monoclinic BaI₆MgZn (space group Pc, no. 7); r2SCAN+rVV10; volume: 38.7 Å³/atom
surface with H₂N–Si(CH₂)–Si–Cl dimers under +1.5% strain; Quantum ESPRESSO (PBE, equivalent core); N 1s shift: -0.18 eV
CaTe3O8 (space group C2/c); a hybrid's calculation of manganese's light (HSE06 ΔSCF on r2SCAN+U's structure, scaled to measurement); energy of Mn²⁺'s emission: 2.22 eV
cubic GaMgNi₂ (space group Fm3̄m, no. 225), (110) surface plane, nonmagnetic calculation; r2SCAN meta-GGA; surface energy: 1.32 J/m2
trigonal MgSSeZn (space group P3m1, no. 156); r2SCAN+rVV10; density: 3.70 g/cm³; energy above competing phases: 39 meV/atom; cohesive energy: 3.54 eV/atom
trigonal Bi₂Pt (space group P31m, no. 157); r2SCAN+rVV10; density: 13.05 g/cm³; energy above competing phases: 51 meV/atom; cohesive energy: 3.96 eV/atom; states at Fermi level: 0.30 per eV per atom; vs lab value: Bi2Pt (pyrite, Pa-3): density = 13.526 g/cm³ (298 K)
hexagonal EuF₃ (space group P6₃/mmc, no. 194); r2SCAN, with faces that a learned potential relaxed and DFT didn't; formation energy of a 5 nm particle, from slabs that a learned potential relaxed and DFT didn't: -3.889 eV per atom
orthorhombic PbSr (space group Cmcm, no. 63), (111) surface plane; GGA-PBE; surface energy: 0.44 J/m2